Simulation summary

DFT (r2SCAN) predicts that rock-salt TiC has a net magnetic moment μ of 0.00 Bohr magnetons per atom. In experiments on Co2HfAl (Fm-3m), the saturation moment per atom is 0.205 μB. DFT (r2SCAN) predicts that Heusler Co₂HfAl has a net magnetic moment μ of 0.00 Bohr magnetons per atom. DFT (r2SCAN) predicts that orthorhombic LaInO₃ (space group Pnma, orthorhombic) has a net magnetic moment μ of 0.00 Bohr magnetons per atom. DFT (r2SCAN) gives La₂Pd₁₂As₇ (space group P3̄, trigonal) a net magnetic moment μ of 0.00 Bohr magnetons per atom.